Calculated properties

Task: estimate the rVV10 result for trigonal ordered Hf$_{0.5}$Zr$_{0.5}$STe (space group P3m1).
Answer: average volume per atom 27.5 Å³ per atom

Task: estimate the rev-vdW-DF2 result for SrAg2GaAl (space group Imm2).
Answer: average volume per atom 22.0 Å³ per atom

Q: What does hybrid DFT (HSE06) give for orthorhombic ordered InP$_{0.75}$Sb$_{0.25}$ (space group Amm2)?
A: The average volume per atom is 27.9 Å³ per atom.

Q: What does DFT-PBEsol give for tetragonal BaAu$_{2}$Si$_{2}$ (space group I4/mmm)?
A: The average volume per atom is 20.6 Å³ per atom.

Q: What does DFT (r2SCAN) give for rhombohedral MgScSe$_{2}$ (space group R$\bar{3}$m)?
A: The average volume per atom is 20.5 Å³ per atom.

Task: estimate the DFT-PBEsol result for trigonal Pb$_{2}$SnSSe$_{2}$ (space group P$\bar{3}$m1) ((10$\bar{1}$0)-plane biaxial strain: -2%).
Answer: average volume per atom 26.2 Å³ per atom

Task: estimate the hybrid DFT (HSE06) result for ZrN (space group P-62m).
Answer: average volume per atom 13.0 Å³ per atom
Experimentally, ZrN (Fm-3m) has a volume of 11.99 Å³/atom (diffraction).

Q: What does DFT-PBEsol give for tetragonal Sr$_{2}$ZnTe$_{2}$F$_{2}$ (space group P$\bar{4}$m2) ((100)-plane biaxial strain: +1.2%)?
A: The average volume per atom is 23.7 Å³ per atom.